Experiment gives ZrAg (P4/nmm) a volume of 19.85 Å³/atom (diffraction). When γ-CuTi-type ZrAg is calculated with PET-MAD-S 1.6 (machine-learned potential), the volume is 20.1 Å³ per atom. Measurements on GaP (F-43m) find a volume of 20.24 Å³/atom (diffraction). We ran revPBE on wurtzite GaP (P63mc) and found that its volume is 21.7 Å³ per atom. We ran GGA-PBEsol on Pb2TeSe (Pmc21) and found that its volume is 31.3 Å³ per atom. We ran GGA-PBE on MgPt3N3F3 (Pm) and found that its volume is 14.0 Å³ per atom. When MnCoPtNi (Imma) is calculated with SevenNet-0 (machine-learned potential), the volume is 12.5 Å³ per atom. We ran PET-OMat-S (machine-learned potential) on Ga3PN2 (Cmc21) and found that its volume is 14.3 Å³ per atom. We ran GGA-PBEsol on ZrTa2C3 (P-3m1) and found that its volume is 11.5 Å³ per atom. When In4GaAlN6 (Cm) is calculated with GGA-PBEsol, the volume is 13.8 Å³ per atom. When CaFeCoP2 (I-4m2) is calculated with GGA-PBE, the volume is 14.3 Å³ per atom. When LaCuOTe (P4/nmm) is calculated with SevenNet-l3i5 (machine-learned potential), the volume is 20.5 Å³ per atom. As measured, SiO2 (P1) has a volume of 14.74 Å³/atom (diffraction). We ran GGA-PBEsol on SiO2 (P1) and found that its volume is 17.2 Å³ per atom. We ran GGA-PBE on Si2CGe (R3m) and found that its volume is 16.2 Å³ per atom.